Simulation summary

According to r2SCAN meta-GGA, CsK4Hg3F12 (space group Im-3) has a volume per atom of 19.8 Å³/atom. According to r2SCAN meta-GGA, tetragonal YPt₉In₂ (space group P4/mmm) has a volume per atom of 16.5 Å³/atom. According to r2SCAN+U, monoclinic RbAgCeBr₅ (space group C2/c) has a volume per atom of 38.5 Å³/atom. According to r2SCAN meta-GGA, tetragonal SrAu₈Zn₄ (space group I4/mmm) has a volume per atom of 17.8 Å³/atom. According to r2SCAN meta-GGA, triclinic AuNp(PO₄)₂ (space group P1̄) has a volume per atom of 17.4 Å³/atom. According to r2SCAN+rVV10, PdF4 (space group Cmce) has a volume per atom of 11.6 Å³/atom. When PdF4 (Fdd2) is measured, the volume is 12.57 Å³/atom (diffraction). According to r2SCAN+rVV10, tetragonal FrEuCl₃ (space group I4/mcm) has a volume per atom of 34.6 Å³/atom. According to r2SCAN+rVV10, monoclinic K₃ZrS₃ (space group C2/m) has a volume per atom of 30.2 Å³/atom. According to r2SCAN meta-GGA, orthorhombic VMo₃Cr₄ (space group Pmmm) has a volume per atom of 13.4 Å³/atom. At the r2SCAN+rVV10 level, C9H16B10O (space group P-1) shows a volume per atom of 8.9 Å³/atom. According to r2SCAN meta-GGA, Tl4CdU3O12 (space group Im-3m) has a volume per atom of 16.1 Å³/atom. According to r2SCAN meta-GGA, monoclinic Na₄CuPt₃O₈ (space group C2/m) has a volume per atom of 11.8 Å³/atom. According to r2SCAN meta-GGA, CoNi5Ir6 (space group Immm) has a volume per atom of 12.5 Å³/atom. According to r2SCAN meta-GGA, Y8GaGe5 (space group I-4) has a volume per atom of 24.8 Å³/atom. According to r2SCAN meta-GGA, rhombohedral K₂TlBiF₆ (space group R3) has a volume per atom of 20.2 Å³/atom. According to r2SCAN meta-GGA, orthorhombic RbPbIF₂ (space group Cmcm) has a volume per atom of 26.7 Å³/atom. According to r2SCAN+rVV10, monoclinic Rb₂ThCl₆ (space group P2₁/c) has a volume per atom of 33.3 Å³/atom. According to r2SCAN meta-GGA, hexagonal TaNi₆Zn (space group P6̄m2) has a volume per atom of 11.5 Å³/atom. According to r2SCAN meta-GGA, cubic LiRaH₃ (space group Pm3̄m) has a volume per atom of 13.9 Å³/atom. At the r2SCAN+rVV10 level, PuBr2Cl5 (space group C2/m) shows a volume per atom of 33.1 Å³/atom. At the r2SCAN meta-GGA level, TaNi5Cu2 (space group I4/mmm) shows a volume per atom of 11.5 Å³/atom. At the r2SCAN+rVV10 level, tetragonal Cs₃CdBr₅ (space group I4/mcm) shows a volume per atom of 39.0 Å³/atom. Measurements on Cs3CdBr5 (I4/mcm) find a volume of 40.29 Å³/atom (diffraction). According to r2SCAN+rVV10, monoclinic K₂MgPa₂Se₆ (space group C2/m) has a volume per atom of 31.0 Å³/atom. At the r2SCAN+rVV10 level, C12H28O4P2Se4 (space group P-1) shows a volume per atom of 10.6 Å³/atom. According to r2SCAN+rVV10, monoclinic HgInGaCl₄ (space group C2/m) has a volume per atom of 34.5 Å³/atom. According to r2SCAN+rVV10, monoclinic CdIn₂NpCl₈ (space group P2/m) has a volume per atom of 30.3 Å³/atom. According to r2SCAN meta-GGA, trigonal EuMgZnAs₂ (space group P3m1) has a volume per atom of 22.9 Å³/atom. At the r2SCAN meta-GGA level, rhombohedral Mn₂Co₄GaSi (space group R3̄m) shows a volume per atom of 11.1 Å³/atom. At the r2SCAN meta-GGA level, monoclinic Sm₅O₄(SeO₃)₂Cl₃ (space group C2/m) shows a volume per atom of 17.1 Å³/atom. At the r2SCAN meta-GGA level, monoclinic Ca₄PdCu (space group C2/c) shows a volume per atom of 29.1 Å³/atom. At the r2SCAN meta-GGA level, Y16Se16F15 (space group Pm) shows a volume per atom of 21.9 Å³/atom. According to r2SCAN meta-GGA, monoclinic Ca₃Au₂Ga₄ (space group C2/m) has a volume per atom of 21.5 Å³/atom.